First-principles data

| crystal | space group | system | lab value | method | computed electronic band gap [eV] |
|---|---|---|---|---|---|
| tetragonal In₄SnPb₃ | I-42m | - | - | PBEsol | 0.0 |
| ordered FeSe₀.₅S₀.₅ | - | nanosheet | - | PBE | 0.0 |
| In3Se2S | Cm | sheet, 2 layers | - | optB88-vdW | 1.1 |
| (001)-oriented MnP-type NiSi surface | Pnma | slab thickness = 11.0 Å | bulk NiSi (Pnma): band gap 0 eV (metallic, no gap) | vdW-DF-cx | 0.0 |
| tetragonal Pd₂LiBi | P4/mmm | - | - | PBEsol | 0.0 |
| (111)-oriented Si-I surface | - | H-terminated 9.4 Å slab | bulk Si (diamond cubic, Fd-3m): band gap 1.1 eV | HSE06@PBE | 1.8 |
| orthorhombic WSeTe | Pnma | - | - | HSE06@PBE | 1.2 |
| monoclinic Sn₃S₂Se₄ | C2/m | nanosheet, N = 2 layers | - | PBE+D3(BJ) | 0.8 |
| (110)-oriented zinc-blende Si₀.₅Ge₀.₅ surface | - | H-terminated 17.7 Å slab | Si0.5Ge0.5 (alloy, amorphous): optical gap 1.45 eV (film, hydrogenated a-Si,Ge:H, about 50 at.% Ge, glow discharge, Tauc plot) | HSE06@PBE | 1.4 |
| (11-20)-oriented rhombohedral KBiS₂ surface | R-3m | slab thickness = 8.3 Å | KBiS2 (R-3m): optical gap 1.55 eV (at room temperature, by diffuse reflectance, on a powder) | HSE06@PBE | 2.7 |
| (110)-oriented zinc-blende BP surface | F-43m | slab thickness = 12.8 Å | bulk BP (F-43m): band gap 2.0 eV (300 K) | HSE06 | 1.2 |
| (101)-oriented tetragonal NaBi surface | P4/mmm | slab thickness = 16.9 Å | bulk NaBi (P4/mmm): band gap 0 eV (a metal, no gap) | WC | 0.0 |
| alpha-GeSe | Pnma | sheet, 2 layers | GeSe (Pnma): band gap 1.26 eV (nanostructure, 4 layers, diffuse reflectance) | HSE06 | 1.5 |
| InSbSe₃ | - | nanosheet | - | HSE06 | 1.2 |
| trigonal SnSSe | P3m1 | nanosheet, N = 2 layers | SnSSe (alloy, P-3m1): band gap 1.59 eV (nanostructure, diffuse reflectance) | RPBE+D3 | 0.9 |
| γ-Y2Si2O7 | P21/c | (010) surface, 16.2 Å film | - | HSE06@PBE | 6.0 |
| (001)-oriented rock-salt MgSe surface | Fm-3m | slab thickness = 13.6 Å | bulk MgSe (zinc blende, F-43m): band gap 4.05 eV (300 K) | PBEsol | 1.8 |
| ScAlIn2O6 | R3 | - | - | PBEsol | 2.7 |
| InGa2SbAs2 | P3m1 | (11-20) surface, 4.3 Å film | - | HSE06 | 1.9 |
| (010)-oriented monoclinic Li₃Mg₂ surface | C2/m | slab thickness = 9.6 Å | - | PBEsol+D3(BJ) | 0.0 |
| (11-20)-oriented trigonal MnNbAs₂ surface | P-3m1 | slab thickness = 6.8 Å | - | PBEsol | 0.0 |
| monoclinic HfSSe | C2/m | nanosheet, N = 2 layers | - | GLLB-SC | 1.3 |
| hexagonal WS₂ | P6₃/mmc | nanosheet, N = 2 layers | WS2 (P63/mmc): optical gap 2.01 eV (nanostructure, 1 layer, photoluminescence) | optB88-vdW | 1.4 |
| (10-10)-oriented layered hexagonal AlN surface | - | slab thickness = 8.6 Å | bulk AlN (wurtzite, P63mc): band gap 6.23 eV (direct) | HSE06@PBE | 2.9 |